Calculated properties

InGa2AlO6 [P1] by PBE0 => computed band-gap energy 4.04 eV
ferroelectric LiNbO3 [R3c], (11-20) surface, 5.1 Å film by HSE06@PBE => computed band-gap energy 5.50 eV; vs experiment: bulk LiNbO3 (R3c): optical gap 3.8 eV (single crystal, approximate, absorption edge at 330 nm)
nickel disilicide (NiSi2) [Fm-3m], (111) slab, 15.5 Å film by PW91 => computed band-gap energy 0.00 eV
monoclinic CoGe [C2/m], (110) surface, 3.6 Å film by r2SCAN => computed band-gap energy 0.00 eV; vs experiment: bulk CoGe (P213): band gap 0 eV (metallic, no gap)
CoAl3 [R-3m], (11-20) slab, 4.2 Å film by LDA => computed band-gap energy 0.00 eV
PbZnTe2 [P63mc], sheet, 2 layers by HSE06 => computed band-gap energy 1.31 eV
InGaAlAs3 [P3m1], (11-20) slab, 6.2 Å film by PBE => computed band-gap energy 0.37 eV
NaSbTe2 [P3m1] by r2SCAN => computed band-gap energy 0.51 eV; vs experiment: NaSbTe2 (alloy, Fm-3m): band gap 0.47 eV
Hf2Zr2S4TeSe3 [P1] by HSE06 => computed band-gap energy 2.03 eV
Bi2Te2Se [R3m], nanosheet, 1 layer by r2SCAN => computed band-gap energy 1.42 eV; vs experiment: bulk Bi2Te2Se (R-3m): band gap 0.3 eV
Sc2YInO6 [R3] by PBEsol => computed band-gap energy 3.88 eV
hexagonal chromium disilicide by HSE06 => computed band-gap energy 1.41 eV; vs experiment: band gap 0.34 eV (300 K, bulk sample)
defect chalcopyrite CdIn2Se4 [I-4] by PBEsol => computed band-gap energy 0.85 eV; vs experiment: band gap 1.3 eV (β, indirect, absorption edge)
wurtzite Si0.5Ge0.5 [P6_3mc], (11-20) slab, 7.9 Å film, hydrogen-capped by HSE06@PBE => computed band-gap energy 2.32 eV; vs experiment: Si0.5Ge0.5 (alloy, amorphous): optical gap 1.43 eV (film, hydrogenated a-Si,Ge:H, about 50 at.% Ge, magnetron sputtered, Tauc plot)
Sb4S3Te3 [Cm], sheet, 2 layers by PBE+D3 => computed band-gap energy 0.26 eV
alpha-platinum(IV) oxide [P-3m1] by PBE0@PBE => computed band-gap energy 3.55 eV; vs experiment: PtO2 (P-3m1): band gap 1.3 eV (film, optical)
β-silicon nitride by PBE+D3(BJ) => computed band-gap energy 4.31 eV; vs experiment: Si3N4 (amorphous): band gap 5.0 eV (stoichiometric)
ZrPCl [P3m1] by PBE+D3(BJ) => computed band-gap energy 1.74 eV
NdAu2Si2 [I4/mmm], (100) surface, 4.3 Å film by PBEsol (remark: not the ground state) => computed band-gap energy 0.00 eV
KTlTiF6 [P3m1] by GW (G0W0@PBEsol) => computed band-gap energy 7.52 eV
Y2O2Te [I4/mmm] by TASK => computed band-gap energy 2.17 eV
BaZnOSe [Pm] by PBE => computed band-gap energy 0.97 eV
K4HfCS6 [Imm2], (010) slab, 5.7 Å film by HSE06@PBE => computed band-gap energy 2.90 eV
sodium bisulfide (NaHS), (100) thin film, about 11 Å thick (on the ordered crystal's own axes) by HSE06@PBE => computed band-gap energy 4.10 eV